Calculated properties

DFT (r2SCAN) gives Nowotny phase Mo5Si3C an average volume per atom of 13.3 Å³/atom. r²SCAN+U predicts that Pb2Fe2O5 in Ima2 has an average volume per atom of 14.3 Å³/atom. DFT (r2SCAN) predicts that half-Heusler MgNiBi in F-43m has an average volume per atom of 20.0 Å³/atom. r²SCAN+rVV10 predicts that Ge2MoS7 in P2 has an average volume per atom of 22.9 Å³/atom. r²SCAN+rVV10 gives CoFeSe3 in Pca21 an average volume per atom of 19.9 Å³/atom. DFT (r2SCAN) gives LaSc2N3 in C2/m an average volume per atom of 15.1 Å³/atom. DFT (r2SCAN) predicts that La4Ni2Ru in I-42d has an average volume per atom of 25.2 Å³/atom. DFT (r2SCAN) gives BaNiTe3 in Pm-3m an average volume per atom of 29.1 Å³/atom. DFT (r2SCAN) predicts that SrMo2SnAs6 in P1 has an average volume per atom of 21.5 Å³/atom. DFT (r2SCAN) gives PtBe in P4/mmm an average volume per atom of 11.4 Å³/atom. DFT (r2SCAN) predicts that Mg2Sn3O8 in P63mc has an average volume per atom of 12.1 Å³/atom. DFT (r2SCAN) gives MnFe2 in I4/mmm an average volume per atom of 12.2 Å³/atom. r²SCAN+U gives Be3AlV2O8 in P21/m an average volume per atom of 8.5 Å³/atom. DFT (r2SCAN) gives MgNb2O4 in Pnnm (no spin) an average volume per atom of 11.2 Å³/atom. DFT (r2SCAN) predicts that CoNi8 in Cmcm has an average volume per atom of 10.6 Å³/atom. DFT (r2SCAN) predicts that molybdenum nickel boride in P4/mbm has an average volume per atom of 10.3 Å³/atom. When Mo2NiB2 (Immm) is measured, the volume is 10.23 Å³/atom (diffraction).